Compound & Symmetry & Case & Functional & V/N [Å³/atom] & observed \\
\hline
TaCoOs & P63/mmc & - & r2SCAN meta-GGA & 14 & - \\
Sr$_2$CrReO$_6$ & Fm$\bar{3}$m, no. 225 & - & r2SCAN meta-GGA & 12 & - \\
Ca3ReC3 & P63/m & - & r2SCAN meta-GGA & 19 & - \\
LiCuGe & Fmmm, no. 69 & - & r2SCAN meta-GGA & 14 & - \\
Tl3VO4 & I-43m & - & r²SCAN+rVV10 & 19 & - \\
Cu$_7$S$_6$ & R$\bar{3}$m, no. 166 & - & r2SCAN meta-GGA & 16 & - \\
MgCl$_2$·H$_2$O & Pnma, no. 62 & - & r²SCAN+rVV10 & 15 & - \\
PtGa & Pm$\bar{3}$m, no. 221 & - & r2SCAN meta-GGA & 15 & - \\
Zr2BS & P63/mmc & - & DFT (PBE) & 16 & - \\
NbFeBe$_4$ & Cmmm, no. 65 & non-spin-polarized & r2SCAN meta-GGA & 10 & - \\
Li$_2$UZrSe$_4$ & R$\bar{3}$m, no. 166 & - & r2SCAN meta-GGA & 22 & - \\
FeTiF7 & Imma & - & r²SCAN+U & 15 & - \\
Nb$_6$TcAu & Pm$\bar{3}$, no. 200 & - & r2SCAN meta-GGA & 17 & - \\
HfSi & Pm$\bar{3}$m, no. 221 & - & DFT (PBE) & 18 & HfSi (Pnma): volume 16.97 Å³/atom (diffraction) \\
Fe$_2$RuH$_6$ & I4/mmm, no. 139 & - & r2SCAN meta-GGA & 7 & - \\
Zr2Cu3Be & P63/mmc & - & r2SCAN meta-GGA & 14 & - \\
Cs$_5$TlPo$_2$S & Amm2, no. 38 & - & optB86b-vdW & 46 & - \\
Rb$_4$Cr$_3$Cl$_{10}$ & P$\bar{1}$, no. 2 & - & r²SCAN+U+rVV10 & 27 & - \\
tetragonal TlInSe$_2$ & - & - & DFT (PBE) & 30 & volume 27.90 Å³/atom (diffraction) \\
TaN2 & C2/m & - & r2SCAN meta-GGA & 10 & - \\
RaBaFeTeO$_6$ & C2/m, no. 12 & - & r²SCAN+U & 15 & - \\
K$_2$MgSiS$_4$ & P2$_1$, no. 4 & - & r²SCAN+rVV10 & 25 & - \\
LuAgSe$_2$ & R$\bar{3}$m, no. 166 & - & r²SCAN+rVV10 & 23 & - \\
Sr$_2$CaBr$_6$ & Pbcn, no. 60 & - & r²SCAN+rVV10 & 35 & - \\
Li$_3$LuO$_3$ & P$\bar{3}$1m, no. 162 & - & HSE06 hybrid DFT & 10 & - \\
Mg$_3$Nb$_6$O$_{11}$ & P$\bar{3}$m1, no. 164 & - & DFT (PBE) & 12 & volume 11.80 Å³/atom (diffraction) \\
Zr3BeB5 & P-62m & - & DFT (PBE) & 11 & - \\
KFeOF$_2$ & P4/mmm, no. 123 & - & DFT (PBE) & 13 & - \\
Fe$_2$CuGe$_2$ & Pmma, no. 51 & - & DFT (PBE) & 13 & volume 13.39 Å³/atom (diffraction) \\
K3Au5 & P63/mmc & - & r2SCAN meta-GGA & 25 & - \\
Hf3Nb2Si3 & P63/mcm & - & r2SCAN meta-GGA & 17 & - \\
Ba$_3$Er$_4$O$_9$ & R3, no. 146 & - & HSE06 hybrid DFT & 16 & volume 16.76 Å³/atom (diffraction) \\